According to optB86b-vdW, a (100)-oriented surface of GaIrSc (space group Pnma, no. 62) (thickness t = 12.6 Å) has an electron work function of 3.34 eV. According to PBEsol, a P-on-N substitution (next to 2 In, 3 Sc and 1 Y) in InSc₂Y₃N₆ (space group Cm, no. 8) (substituted fraction x = 1/12) has an energy of substitution of 2.03 eV. According to HSE06, a Ga-on-Si substitution (6-fold site) in Ni₁₂Hf₂Si₇ (space group P3̄, no. 147) (substituted fraction x = 1/14) (remark: doubtful: it includes the strain energy of another functional's geometry) has an energy of substitution of 0.14 eV. According to r²SCAN, a (010)-oriented surface of Rh₅Cr (space group Cmmm, no. 65) (thickness t = 11.2 Å) has a surface energy σ of 2.45 J m⁻². Experiment gives GdAlO3 (Pnma) an optical gap of 7.08 eV (host exciton energy). According to r²SCAN, gadolinium orthoaluminate perovskite has a calculated largest energy gap near the Fermi level of 4.792 eV and a calculated gap between the highest occupied and lowest unoccupied levels of 4.792 eV. According to r²SCAN, a neutral Sc-on-In antisite in InSc₂N₃ (space group Pmmm, no. 47) (48-atom cell, chemical potentials of the pure elements) has a defect formation energy of -4.75 eV. According to HSE06, In₄AgNi (space group P4/mmm, no. 123) has a density of electronic states g(E) within roughly 0.4 eV on either side of the Fermi level of 0.334 states/eV per atom. According to r²SCAN+D3(BJ), a (112̄0)-oriented surface of RuLaSbO₆ (space group P312, no. 149) (thickness t = 5.3 Å) has a net spin moment of 0.22 μB per atom. According to r²SCAN, ordered Zr₀.₂₅Ti₀.₇₅Pd₃ (space group P4/mmm, no. 123) has a unit-cell parameter a of 3.923 Å and a unit-cell edge length c of 15.66 Å. At the AM05 level, a Hf-on-Zr substitution (6-fold site) in WZrC₂ (space group P3, no. 143) (substituted fraction x = 1/9) shows a density of electronic states g(E) within roughly 0.4 eV on either side of the Fermi level of 0.436 states/eV per atom. At the r²SCAN level, Zn₂AgMg₅ (space group I4/mcm, no. 140) shows a density of electronic states g(E) within roughly 0.4 eV on either side of the Fermi level of 0.284 states/eV per atom. According to r²SCAN, a (001)-oriented surface of NiPd₂VGe₂ (space group P2₁/m, no. 11) (thickness t = 14.4 Å) has an electron work function of 4.47 eV. At the LDA level, a (101̄0)-oriented surface of ordered Sc₂AgIn₀.₅Al₀.₅ (space group R3̄m, no. 166) (thickness t = 7.0 Å) shows a calculated electronic band gap of 0.00 eV. According to r²SCAN, Sc2Zr3N4 (space group P-3m1) (remark: doubtful: the average over energy may be far from the value at the Fermi level itself, and can even change the other way) has a density of electronic states g(E) within roughly 0.2 eV on either side of the Fermi level of 0.348 states/eV per atom. According to PET-MAD-S 1.6 (machine-learned potential), a neutral missing In atom (next to 2 Sb and 4 Se) in In₄SbSe₃ (space group I4/mmm, no. 139) (32-atom cell, chemical potentials of the pure elements) has a defect formation energy of 0.63 eV. According to vdW-DF3-opt2, a (100)-oriented surface of Bi₂CdBa₂ (space group Cmc2₁, no. 36) (thickness t = 10.0 Å) has a VBM depth below vacuum of 3.80 eV.